Within r2SCAN+rVV10, Rb3In8 (#139) is found to have a transport spin polarization (negative if minority spins dominate) of 0.0 %, a root-mean-square band velocity at EF of 6.15 10⁵ m/s, a smallest principal value of the plasma frequency tensor of 1.88 eV, a ρ × λ of 22.5 10⁻¹⁶ Ω m², a ρλ figure of merit along the optimum axis of 17.2 10⁻¹⁶ Ω m² and a ρ0λ along the worst transport axis of 58.3 10⁻¹⁶ Ω m².
Within r2SCAN+rVV10, from the Fermi surface, NdPt4B (#191) is found to have a ⟨ωp⟩ of 3.96 eV.
LaIrH3 (#63) (no spin) was studied in DFT-r2SCAN, where its formation energy from the elements equals -0.66 eV atom⁻¹.
Within G₀W₀@r2SCAN (with r2SCAN's spin-orbit coupling added), BiSeBr (bismuth selenobromide) (#62) is found to have a calculated ΔEg (direct minus fundamental, SOC-corrected G0W0) of 0.05 eV.
Ba2MgB2S6 (#166) was studied in DFT-HSE06, where its volume equals 22.7 Å^3/atom.
Within PET-MAD, harmonic (on a structure that the potential relaxed and DFT didn't), KCd4As3 (P4/mmm) (element: K) is found to have a wavenumber of the lowest-lying q = 0 optical phonon computed with an ML potential (negative for an unstable mode) of 40 cm-1, a highest zone-centre mode wavenumber from an ML force field neglecting LO/TO splitting of 179 cm-1, a lowest phonon frequency at cell-doubling wavevectors from a machine-learning potential (negative if imaginary) of 9 cm-1, an imaginary soft-mode frequency from an ML potential (most negative value, 0 if none) of 0 cm-1, an upper limit of the phonon spectrum predicted by an ML potential of 191 cm-1 and a ⟨ωph⟩ (ML potential) of 101 cm-1.
Within r2SCAN+rVV10, CaInI3 (#63) is found to have a highest hole effective mass in any crystal direction of 2.85 m₀, an energy separation between the highest and second-highest valence bands at the VBM k-point of 0.63 eV, a smallest vertical gap to the next band up among states near the conduction band edge of 0.30 eV, a smallest energy separation to the next band among states near the valence band maximum of 0.03 eV, an absolute CBM offset between spin channels of 0.00 eV and an abs(Ev↑ − Ev↓) of 0.00 eV.
Within vdW-DF-cx, AgBr (silver bromide) (#129) is found to have a calculated electronic band gap of 0.88 eV. Experimentally, AgBr (Fm-3m) has a band gap of 2.68 eV (4.2 K, analysis of the indirect optical absorption edge).
Ag5HgSbO6 (P-31c) was studied in r2SCAN+rVV10, where its plasmonic figure of merit −ε′/ε″ at 633 nm equals 0.00, its optical reflectance for 633 nm light equals 24 %, its light transmittance τv of a layer of thickness 10 nm under daylight illumination equals 67 % and its 633 nm reflectivity contrast between light polarizations equals 2 points.
Within PBEsol, harmonic, Li7Si2 (#164) is found to have a softest optical mode frequency at q = 0 in GGA-PBEsol (negative if unstable) of 113 cm-1, a highest Γ-point phonon frequency without LO-TO splitting (PBEsol) of 422 cm-1, a minimum phonon wavenumber over wave vectors that double the unit cell (DFT-PBEsol, negative when imaginary) of 78 cm-1, a most negative imaginary-mode wavenumber calculated with the PBEsol functional (0 if none) of 0 cm-1, a maximum lattice vibrational frequency at the PBEsol level of 448 cm-1 and a ⟨ωph⟩ from PBEsol of 290 cm-1.
Within r2SCAN+rVV10, NaSnP (R3m) is found to have a formation energy ΔEcp relative to the most competing phases of 13 meV/atom.
InSCl (#59) was studied in HSE06+D3, where its net magnetization equals 0.00 Bohr magnetons per atom.
Within phonons alone in PBEsol, at 300 K, CaRuBH (#129) is found to have an electron mean free path at 300 K of 5.8 nm.
Within DFT-r2SCAN, PbAl2O4 (Ama2) is found to have an electronic contribution to the dielectric constant of 3.55, a frequency of the softest optical mode at the Brillouin-zone center of 33 cm-1 and a highest Γ-point phonon frequency including LO–TO splitting of 908 cm-1.
Within r2SCAN+rVV10, B2OS2 (Cmcm) is found to have a net magnetization of 0.00 Bohr magnetons per atom.
NaInGeTe4 (#82) was studied in DFT-PBEsol, where its volume equals 34.1 Å^3/atom.